DFT results

Formula  Space group  Case  experimental value  Method  Remark  Result
Zn5S2Se2Te  R3m, #160  -  -  MACE-MPA-0 (machine-learned potential)  -  volume 23.4 Å³/atom
InGaSeTe  -  sheet  -  HSE06@PBE  doubtful  electron affinity 3.99 eV
cubic strontium stannate  Pm-3m, #221  -  -  DFT (PBEsol)  -  bulk modulus 159 GPa
Sn4Au  C2/c, #15  neutral N interstitial, periodic cell with 30 atoms  -  r2SCAN+SOC  -  density of states within about 0.4 eV of the Fermi level 0.363 states/eV per atom
Fe2Li2PAs  P4mm, #99  Co atom occupying a Fe lattice site, substitution level 1/8  -  DFT (PBEsol)  -  density of states within about 0.4 eV of the Fermi level 0.459 states/eV per atom; spin polarisation near the Fermi level -8.52 %; net spin moment of the cell 0.719 μB; largest spin moment on one atom 0.307 μB
CoFe4  C2/m, #12  (100) face, 10.4 Å thick  -  DFT (LDA)  doubtful: it includes the strain energy of another functional's geometry  surface energy 4.06 J/m2
perovskite BaZrS3  Pnma  (001) surface, 10.5 Å film  -  DFT (PBE)  doubtful: a label or description may not fit the structure that was computed  ionization energy 5.75 eV
Al2Ni  Immm, #71  -  -  DFT (PBE)  -  density of states within about 0.2 eV of the Fermi level 0.266 states/eV per atom; mean Fermi velocity 7.721 10⁵ m/s
Hg2Cd4S3Se3  P3m1, #156  Ga atom occupying a Hg lattice site (next to 4 S), with 16.7% gallium  -  DFT (PBEsol)  doubtful: the moment doesn't fit the electron count, so bands are partly filled on this k-mesh  net spin moment of the cell 0.534 μB; largest spin moment on one atom 0.052 μB
In5GaTe2Se4  -  sheet  -  DFT (PBEsol)  -  energy of mixing from In5GaSe6 and In5GaTe6 as such sheets 10.46 meV/atom
TiHfGe2Si2  F222, #22  (110) face, 8.7 Å thick  -  DFT (PBE)  -  surface energy 1.79 J/m2
LiMg2  P63/mmc  (0001) surface, 15.1 Å film  -  PBE+D3(BJ)  doubtful  density of states within about 0.2 eV of the Fermi level 0.482 states/eV per atom
WMoO6  P4mm  -  -  DFT (PBE)  -  lattice constant a 5.312 Å; lattice constant c 4.085 Å
CoFeMo4B4  P4/m, #83  -  -  PET-OMat-S (machine-learned potential)  -  shear modulus (Hill average) 138.6 GPa; Young's modulus (Hill average) 356.2 GPa; elastic constant C11 411.2 GPa; elastic constant C12 156.3 GPa; elastic constant C13 244.7 GPa; elastic constant C33 383.6 GPa
magnesium acetylide (MgC2)  I4/mmm, #139  (001) face, 8.4 Å thick  -  SCAN  doubtful: it includes the strain energy of another functional's geometry  surface energy 1.12 J/m2
2H-indium arsenide  -  -  a = 4.274 Å (wurtzite); InAs (cubic, F-43m): density 5.667 g/cm³ (300 K)  DFT (r2SCAN)  -  lattice constant a 4.311 Å; lattice constant c 7.083 Å; density 5.526 g/cm³; mean distance to the nearest neighbour 2.643 Å; shortest distance between two atoms 2.643 Å
Al3InAsPSb2  Pmm2, #25  -  -  DFT (PBE)  -  volume 27.4 Å³/atom
GeSnO4  P21/c  -  -  DFT (PBEsol)  -  theoretical smallest direct gap 0.698 eV
LiHg3  P63/mmc  -  -  LDA (VWN)  -  density of states within about 0.2 eV of the Fermi level 0.294 states/eV per atom
Li2TaNbO6  R-3  (11-20) surface, 5.2 Å film  -  DFT (PBE)  doubtful: the cells may differ in a second way, such as a distortion that only some of them made, so their differences needn't come from the stated change  mean distance to the nearest neighbour 1.878 Å; shortest distance between two atoms 1.779 Å
3R-gallium selenide  -  two-dimensional crystal, 3L  GaSe (R3m): band gap 2.3 eV (film, doped, 3 layers, 77 K, Scanning tunnelling spectroscopy)  PBE+D3  -  theoretical smallest direct gap 1.399 eV
GaIrTh  P31m, #157  -  -  r2SCAN+D3(BJ)  -  density of states within about 0.4 eV of the Fermi level 0.579 states/eV per atom
IrLaSi3  I4mm, #107  neutral Ir-on-La antisite defect, periodic cell with 25 atoms  -  DFT (PBEsol)  -  density of states within about 0.4 eV of the Fermi level 0.316 states/eV per atom
TiSnSe4  P21/m  sheet, 1 layer  -  DFT (LDA)  -  electron affinity 5.63 eV